| compound | symmetry | case | theory | remark | result | experimental value |
|---|---|---|---|---|---|---|
| triclinic Cu₈Mo₁₂O₄₈Zn₇ | P1, triclinic | - | r2SCAN | - | volumetric mass density 5.06 g/cm^3; formation energy ΔE_cp relative to the most competing phases 10 meV/atom; E_coh per atom 5.03 eV atom⁻¹; D(E_F) 0.14 per eV per atom | - |
| rhombohedral AsBSi₂ | R3m, rhombohedral | - | r2SCAN+rVV10 | - | total magnetic moment per atom 0.00 Bohr magnetons per atom | - |
| orthorhombic Ge₂Zr | Cmcm, orthorhombic | (010) slab | r2SCAN | - | molecular H₂O adsorption energy (DFT, r2SCAN) -0.50 eV | - |
| triclinic Al₈C₃₂AsN₁₅H₃₂Br₂₄ | P1, triclinic | - | r2SCAN+D4 | - | volume 15.8 A^3/atom | - |
| tetragonal HgMg₂S₄Zn | I-42m, tetragonal | - | HSE06 | - | total magnetic moment per atom 0.00 Bohr magnetons per atom | - |
| orthorhombic Cd₄S₃Se | Pmn2₁, orthorhombic | - | HSE06+D3 | - | theoretical smallest direct band-gap energy E_g,dir 2.10 eV; theoretical SOC-corrected band gap 2.05 eV; volumetric mass density 5.13 g/cm^3; formation energy ΔE_cp relative to the most competing phases 2 meV/atom | - |
| tetragonal GaNb₅Sb₂ | I4/mcm, tetragonal | - | r2SCAN | - | average energy of a set of vacancies 1.41 eV | - |
| cubic GePdY₂ | Fm-3m, cubic | - | r2SCAN+rVV10 | - | volume 21.8 A^3/atom | - |
| Sr2Mg2Al15 | R-3m | (01-12) surface | r2SCAN | - | electron work function 3.73 eV | - |
| Al12Si | Im-3 | (100) surface | r2SCAN | - | surface energy σ 0.90 J/m2 | - |
| orthorhombic GeSe | - | (100) slab | r2SCAN+rVV10 | - | valence band maximum below the vacuum level 4.99 eV | ionisation energy 5.12 eV (orthorhombic layered, (100) face, UPS) |
| wurtz-stannite CdGeLi₂O₄ | - | - | r2SCAN+rVV10 | - | volume 11.5 A^3/atom | volume 11.65 Å³/atom (diffraction) |
| scheelite-type SrMoO4 | I41/a | (001) surface | r2SCAN | - | surface energy σ 0.52 J/m2 | - |
| orthorhombic S₄SbSc₅ | Immm, orthorhombic | - | r2SCAN+rVV10 | - | volumetric mass density 4.14 g/cm^3; formation energy ΔE_cp relative to the most competing phases 79 meV/atom; E_coh per atom 5.50 eV atom⁻¹; D(E_F) 0.49 per eV per atom | - |
| rhombohedral PdTe | R-3m, rhombohedral | - | r2SCAN+rVV10 | - | volumetric mass density 8.58 g/cm^3; formation energy ΔE_cp relative to the most competing phases 72 meV/atom; E_coh per atom 3.78 eV atom⁻¹; D(E_F) 0.49 per eV per atom | PdTe (P63/mmc): cohesive energy 626 kJ/mol, or 3.24 eV per atom (heats of formation); PdTe (kotulskite, nickeline type, P63/mmc): density 9.18 g/cm³ |
| L21 GaHfNi₂ | - | - | r2SCAN+rVV10 | - | volumetric mass density 11.22 g/cm^3; formation energy ΔE_cp relative to the most competing phases 51 meV/atom; E_coh per atom 5.45 eV atom⁻¹; D(E_F) 0.68 per eV per atom | - |
| orthorhombic As₂In₂SeZn | Imm2, orthorhombic | (010) slab | r2SCAN | - | surface energy σ 0.46 J/m2 | - |
| FeB-type SiTi | - | - | LDA | - | formation enthalpy -0.85 eV atom⁻¹ | formation enthalpy -164.6 kJ/mol (298 K) |
| tetragonal FeGeMn₂N | P4/mmm, tetragonal | (102) slab | r2SCAN | perhaps lowered by a distortion | surface energy σ 1.31 J/m2 | - |
| tetragonal In₂S₂Se | I4₁md, tetragonal | - | r2SCAN | - | volumetric mass density 3.96 g/cm^3; formation energy ΔE_cp relative to the most competing phases 42 meV/atom; E_coh per atom 3.35 eV atom⁻¹ | - |
| orthorhombic BeCd₃S₄ | Pmn2₁, orthorhombic | - | HSE06 | - | theoretical smallest direct band-gap energy E_g,dir 2.79 eV; theoretical SOC-corrected band gap 2.78 eV | - |
| tetragonal Ag₁₆Al₇B₈GaO₃₂ | I-4, tetragonal | - | HSE06 | - | theoretical SOC-corrected band gap 2.33 eV; volumetric mass density 6.12 g/cm^3; formation energy ΔE_cp relative to the most competing phases 67 meV/atom | - |
| Sc3Ag4Al4 | Immm | neutral Al vacancy | r2SCAN | - | vacancy-induced change in total magnetic moment 0.00 Bohr magnetons | - |
| orthorhombic GeMg₂N₄Si | Pmn2₁, orthorhombic | (210) slab | r2SCAN | - | surface energy σ 1.75 J/m2 | - |